DFT results

| formula | space group | expt. | method | formation energy [eV per atom] |
|---|---|---|---|---|
| Fe1 Ga4 Ni1 Sc2 | Amm2, No. 38 | - | r²SCAN | -0.52 |
| Ba2 Ca2 Mg15 | R-3m, No. 166 | - | r²SCAN | -0.06 |
| Ba2 O6 Sc1 U1 | Fm-3m, No. 225 | - | r2SCAN+U | -3.61 |
| Ir1 Mo1 V14 | P4/mmm, No. 123 | - | r²SCAN | -0.17 |
| Co1 La1 Sn3 | I4mm, No. 107 | - | r²SCAN | -0.43 |
| Y3Al5 | Cmcm | - | r²SCAN | -0.50 |
| Br6 K1 Sb1 Tl2 | R3, No. 146 | - | r2SCAN+rVV10 | -1.01 |
| As2 Ba1 Cu4 | R-3m, No. 166 | - | r²SCAN | -0.40 |
| TmPd2Sn | Fm-3m | - | r²SCAN | -0.93 |
| Al3 Mg1 Pt4 Sr2 | P-4m2, No. 115 | - | r²SCAN | -1.01 |
| ZrTaIr2 | Pmma | - | r²SCAN | -0.74 |
| Fr1 S5 Si1 Ta1 | P-1, No. 2 | - | r2SCAN+rVV10 | -1.15 |
| Ti1 V1 | P4/nmm, No. 129 | - | r²SCAN | 0.03 |
| C10H10N4O3 | C2, No. 5 | - | r2SCAN+rVV10 | -0.21 |
| Br9 Cs3 Li2 Pu1 | P-3m1, No. 164 | - | r2SCAN+rVV10 | -1.86 |
| Ru2 V1 Zr1 | Fm-3m, No. 225 | - | r²SCAN | -0.41 |
| Cs2 Cu3 F12 Fe1 | C2/m, No. 12 | - | r2SCAN+U | -2.34 |
| Cu1 Eu2 H4 O12 S2 | P21/c, No. 14 | - | r2SCAN+U | -1.88 |
| Co1 Ni1 V1 Zn1 | F-43m, No. 216 | - | r²SCAN | -0.18 |
| Pd4 Y3 | R-3, No. 148 | formation enthalpy -650 kJ/mol, or -0.962 eV per atom (give or take 0.038, by direct-synthesis calorimetry) | r²SCAN | -0.93 |
| Cu1 Ga1 Ti2 | P4/mmm, No. 123 | - | r²SCAN | -0.34 |
| Hf1 Mg1 Pt4 Zn2 | P4/mmm, No. 123 | - | r²SCAN | -0.86 |
| P2 Sb1 Y4 | Cmcm, No. 63 | - | r2SCAN+rVV10 | -1.50 |
| Cu3 Ga2 Y1 | P63/mmc, No. 194 | - | r²SCAN | -0.37 |
| ordered W0.5Mo0.5Te2 | P-6m2, No. 187 | - | r2SCAN+rVV10 | -0.20 |
| Fe4 Hf3 P4 | Immm, No. 71 | - | r²SCAN | -0.82 |
| Ag1 S3 Se1 Sn2 | R-3m, No. 166 | - | r2SCAN+rVV10 | -0.38 |
| La4 Mg3 Rh2 | P2/m, No. 10 | - | r²SCAN | -0.45 |
| Cu1 H1 Pu1 Sb1 | P3m1, No. 156 | - | r²SCAN | -0.64 |
| Na3Th2PuN6 | C2/m | - | r²SCAN | -1.03 |
| Fe4 Mn1 Sc1 | F-43m, No. 216 | - | r²SCAN | -0.01 |
| NiHg | Pm-3m | - | r²SCAN | 0.23 |